Calculated properties

rhombohedral GaF<sub>3</sub> [R-3c]
functional: GLLB-SC
calculated direct band gap: 8.986 eV
measured: band gap = 9.8 eV

hexagonal CuScO<sub>2</sub> [P-6m2]
functional: MACE-MPA-0 (machine-learned potential)
cell volume per atom: 12.4 Å3/atom
measured: CuScO2 (P63/mmc): volume = 12.78 Å³/atom (200 K, diffraction)

HfO2 [Pca21]
functional: PBE
calculated density: 10.23 g cm⁻³
⟨d<sub>NN</sub>⟩: 2.076 Å
unit-cell parameter a: 5.288 Å
lattice constant b: 5.069 Å
c-axis length: 5.100 Å
minimum pair distance r<sub>min</sub> around Hf sites: 2.048 Å
measured: HfO2 (phase not stated): density = 10.2 g/cm³

CoPdTe4 [P2/m]
functional: PET-OMat-S (machine-learned potential)
Voigt–Reuss–Hill shear modulus: 18.10 GPa
Young's modulus (Voigt–Reuss–Hill average): 47.86 GPa